Computed values

Crystal & Symmetry & System & Theory & Remark & Result & lab value \\
\hline
Co$_{4}$PtSi$_{10}$ & C2/m & - & DFT-r2SCAN & - & DOS near E$_{F}$ (about ±0.4 eV) 0.263 states/eV per atom & - \\
bismuth scandate & Pnma & - & DFT-PBEsol & - & calculated smallest direct gap 2.825 eV & - \\
iron(II) bromide & - & freestanding sheet & DFT-r2SCAN & - & lowest zone-center optical phonon frequency (negative if imaginary) -48.36 1/cm & - \\
ordered W$_{0.5}$Mo$_{0.5}$ & Ama2 & - & PW91 & doubtful & DOS near E$_{F}$ (about ±0.2 eV) 0.441 states/eV per atom & - \\
ZrTaN$_{2}$ & P-6m2 & - & SCAN & doubtful: it includes the strain energy of another functional's geometry & E$_{f}$ -1.55 eV atom⁻¹ & - \\
W2MoTaN4 & P3m1 & -3.6% uniaxial strain along [1-100] & DFT-PBEsol & - & avg. transverse strain ε$_{T}$ 0.925 % & - \\
GaB$_{3}$N$_{3}$P & Pmm2 & - & PBE+D3(BJ) & - & E$_{f}$ -0.35 eV atom⁻¹ & - \\
Hf3Ti2MoN6 & Pm & -2.4% biaxial strain in the (010) plane & revTPSS & - & DOS near E$_{F}$ (about ±0.4 eV) 0.389 states/eV per atom & - \\
In$_{3}$GaNSb$_{3}$ & Pmm2 & - & DFT-PBE & - & E$_{f}$ 0.16 eV atom⁻¹ & - \\
C11b Cr$_{2}$Al & - & - & SevenNet-l3i5 (machine-learned potential) & - & mean atomic volume 12.6 Å³/atom & - \\
MoFeIn & I4mm & cell parameters taken from MoFeAl & DFT-PBEsol & - & DOS near E$_{F}$ (about ±0.2 eV) 0.968 states/eV per atom; average Fermi velocity 2.542 10⁵ m/s; spin polarisation near the Fermi level -1.52 %; largest atomic spin magnetic moment 0.175 μB & - \\
ScGe$_{2}$SbTe$_{5}$ & P3m1 & +3% (0001) biaxial strain & rev-vdW-DF2 & - & mean atomic volume 30.2 Å³/atom & - \\
bromide of Millon's base & R3m & at a pressure of 8 GPa & PET-OMat-S+D3(BJ) (machine-learned potential) & without LO-TO splitting & highest phonon wavenumber at q = 0 (without LO–TO splitting) 464 1/cm & - \\
marcasite-type RuSb2 & Pnnm & +0.75% biaxial strain in the (100) plane & PBE+D2 & doubtful: the gap is so narrow that the bands may be crossed or inverted & calculated smallest direct gap 0.496 eV & unstrained RuSb2 (orthorhombic marcasite-type, Pnnm): smallest direct gap 0.79 eV (single crystal, along c, infrared reflectivity) \\
ordered NaCl$_{0.75}$Br$_{0.25}$ & I4/mmm & +1.5% (100) biaxial strain & DFT-PBE & - & static ε$_{r}$ 7.7 & - \\
Hf$_{3}$V$_{2}$N$_{5}$ & Immm & - & PW91 & - & DOS near E$_{F}$ (about ±0.2 eV) 0.542 states/eV per atom; spin polarisation near the Fermi level 30.56 %; largest atomic spin magnetic moment 1.293 μB & - \\
WSeTe & - & sheet, +0.8% biaxial strain in its plane & DFT-PBE & without LO-TO splitting & highest phonon wavenumber at q = 0 (without LO–TO splitting) 271 1/cm & - \\
ruthenium diphosphide & Pnnm & cell parameters taken from RuAs$_{2}$ & r2SCAN+rVV10 & - & bulk modulus B$_{0}$ 95 GPa & - \\
MoCo$_{2}$ & Fd-3m & -0.75% [001] uniaxial strain & DFT-PBEsol & - & theoretical density 10.16 g/cc; average nearest-neighbor distance 2.438 angstrom; d$_{min}$(Mo–first shell) 2.698 angstrom; longest Mo bond length in the first coordination shell 2.832 angstrom; avg. transverse strain ε$_{T}$ 0.230 % & - \\
PtNiSi$_{2}$ & Pmc2$_{1}$ & +3.6% [010] uniaxial strain, lateral dimensions fixed & DFT-PBEsol & - & DOS near E$_{F}$ (about ±0.2 eV) 0.289 states/eV per atom; E$_{strain}$ 14.02 meV atom⁻¹; σ$_{uniaxial}$ (tensile > 0) 8.798 GPa & - \\
ordered PbS$_{0.5}$Se$_{0.5}$ & P4/nmm & -0.75% (001) biaxial strain & DFT-HSE06 & - & calculated smallest direct gap 0.781 eV & unstrained PbS0.5Se0.5 (alloy, Fm-3m): band gap 0.33 eV (300 K) \\
lithium arsenide & Pm-3m & - & PET-OMAD-S (machine-learned potential) & - & Voigt–Reuss–Hill shear modulus 12.11 GPa; Hill-averaged Young's modulus 33.17 GPa; C$_{11}$ 53.52 GPa; C$_{12}$ 37.02 GPa; C$_{44}$ 15.65 GPa; Poisson's ratio ν$_{H}$ in the Hill approximation 0.370 & - \\
HfMoSi$_{4}$ & F222 & - & r2SCAN+rVV10 & - & DOS near E$_{F}$ (about ±0.2 eV) 0.270 states/eV per atom & - \\
ordered CdS$_{0.25}$Se$_{0.25}$Te$_{0.5}$ & P3m1 & +0.75% (0001) biaxial strain & WC & - & mean atomic volume 30.4 Å³/atom & - \\
TiMoSi$_{4}$ & Amm2 & under biaxial strain of +2.4% in the (100) plane, other dimensions fixed & SevenNet-l3i5 (machine-learned potential) & - & E$_{strain}$ 18.66 meV atom⁻¹; mean biaxial stress (tension positive) 8.323 GPa & - \\
ordered VTa$_{0.5}$Nb$_{0.5}$O$_{4}$ & Pm & FM spin arrangement & DFT (LDA) & - & E$_{f}$ -2.92 eV atom⁻¹ & - \\
Hf$_{2}$NbCN$_{2}$ & P-3m1 & - & SevenNet-0 (machine-learned potential) & without LO-TO splitting & highest phonon wavenumber at q = 0 (without LO–TO splitting) 552 1/cm & - \\
NaBiO3 & R3c & - & DFT-PBEsol & - & mean atomic volume 13.3 Å³/atom & NaBiO3 (R-3): volume 14.30 Å³/atom (diffraction) \\
ordered Ge$_{0.5}$Sn$_{0.5}$O$_{2}$ & F-43m & - & revPBE & - & E$_{f}$ -1.00 eV atom⁻¹ & - \\
CsSbP2O8 & P-3 & +0.8% uniaxial strain along [0001] & DFT-r2SCAN & doubtful & harmonic mean of the directional hole effective masses 2.471 m0 & - \\
Sr$_{2}$CeWS$_{6}$ & P4/mmm & at a pressure of 8 GPa & rSCAN & - & calculated E$_{g}$ 0.00 eV & - \\
α-aluminum phosphate & - & - & DFT-PBE & - & calculated smallest direct gap 5.697 eV & - \\